crystal & space group & case & theory & remark & result & experimental value \\
\hline
NbIrCo4 & F-43m & - & HISS & - & density of states within about 0.4 eV of the Fermi energy 0.475 states/eV per atom; spin polarization ratio near the Fermi energy -34.19 %; maximum local spin moment 2.127 Bohr magnetons & - \\
Ba$_{4}$Au$_{3}$ & - & (10-11)-cut slab, about 9 Å thick & BLYP & - & density of states within about 0.2 eV of the Fermi energy 0.878 states/eV per atom & - \\
orthorhombic Sr$_{2}$Ba$_{3}$CaN$_{2}$Sb$_{2}$ & #69 & - & vdW-DF2 & - & atomic volume 31.9 Å³/atom & - \\
monoclinic Sc$_{3}$BiSe$_{4}$S$_{2}$ & #11 & - & PET-OMat-S (machine-learned potential) & - & atomic volume 23.3 Å³/atom & - \\
tetragonal Na$_{2}$CdSiSe$_{4}$ & #82 & - & r²SCAN & - & atomic volume 27.7 Å³/atom & - \\
L12 NbRh$_{3}$(111) surface & - & 6.7 Å film & r²SCAN+SOC & - & work function Φ 5.03 eV & - \\
hexagonal Mn$_{6}$YGe$_{6}$ & P6/mmm & - & r²SCAN & - & density of states within about 0.4 eV of the Fermi energy 0.434 states/eV per atom; spin polarization ratio near the Fermi energy -15.62 %; maximum local spin moment 2.491 Bohr magnetons & ordered moment 1.98 μB (for Mn, 2 K, neutron diffraction) \\
cubic arsenic monoselenide & #225 & - & GGA-PBEsol & - & atomic volume 20.8 Å³/atom & AsSe (P21/c): volume 26.63 Å³/atom (diffraction) \\
tetragonal MgScNi(110) surface & #123 & 6.7 Å film & r²SCAN & - & density of states within about 0.2 eV of the Fermi energy 0.646 states/eV per atom & - \\
orthorhombic AuSn(100) surface & #62 & 4.3 Å film & TM & - & calculated E$_{g}$ 0.00 eV & bulk AuSn (B8_1, P63/mmc): band gap 0 eV (a metal, no gap) \\
tetragonal Mg$_{2}$Pd$_{5}$PtB & #107 & - & GGA-PBEsol & - & calculated E$_{g}$ 0.00 eV & - \\
rhombohedral Y$_{6}$ScGaN$_{8}$ & #166 & substitutional S impurity at the N site (site 2 of 4), 1 in 24 & HSE & doubtful: it includes the strain energy of another functional's geometry & substitution energy 0.42 eV & - \\